First-principles data

* CaMg$_{7}$Ag$_{5}$ (Imm2): DFT-r2SCAN cell volume per atom 20.6 Å^3/atom
* LaAgBi$_{2}$ (P4/nmm): r²SCAN+rVV10 cell volume per atom 28.1 Å^3/atom
* HfMn2Pt8 (C2/m): DFT-r2SCAN cell volume per atom 15.5 Å^3/atom
* AgMn(SeO$_{4}$)$_{2}$ (P$\bar{1}$): DFT-r2SCAN cell volume per atom 12.8 Å^3/atom
* La12Co6Al (Im-3): DFT-r2SCAN cell volume per atom 27.6 Å^3/atom
* Sr$_{6}$RhPt (Amm2): r²SCAN+rVV10 cell volume per atom 37.0 Å^3/atom
* YP2O7 (Pa-3): DFT-r2SCAN cell volume per atom 17.2 Å^3/atom
* Ca$_{5}$LaMg$_{6}$ (Immm): DFT-r2SCAN cell volume per atom 31.5 Å^3/atom
* Mg$_{8}$Ag$_{2}$Sn (C2/m): DFT-r2SCAN cell volume per atom 22.1 Å^3/atom
* V$_{2}$IrB$_{2}$ (Pnnm): DFT-r2SCAN cell volume per atom 10.1 Å^3/atom
* Y2Ir4CuSi3 (P-4m2): DFT-r2SCAN cell volume per atom 16.6 Å^3/atom
* Ag$_{3}$BO$_{3}$ (P6$_{3}$/mmc): r²SCAN+rVV10 cell volume per atom 13.6 Å^3/atom [expt.: Ag3BO3 (R32): volume 13.59 Å³/atom (diffraction)]
* Sc3MnC4 (Immm, #71): DFT-r2SCAN cell volume per atom 11.4 Å^3/atom
* Ba6OSe3S2 (C2/m): r²SCAN+rVV10 cell volume per atom 32.2 Å^3/atom
* K$_{2}$U$_{7}$O$_{22}$ (Pbam): DFT-r2SCAN cell volume per atom 16.0 Å^3/atom [expt.: volume 15.79 Å³/atom (diffraction)]
* SrCaPtGa (Amm2): DFT-r2SCAN cell volume per atom 27.1 Å^3/atom